DFT results

BAl3As4 (Amm2) | PBEsol | mean atomic volume: 20.5 Å³/atom
TiFe (Pm-3m), +1.2% biaxial strain in the (001) plane | r2SCAN | mean atomic volume: 12.9 Å³/atom; vs experiment: unstrained TiFe (Pm-3m): volume = 13.18 Å³/atom (diffraction)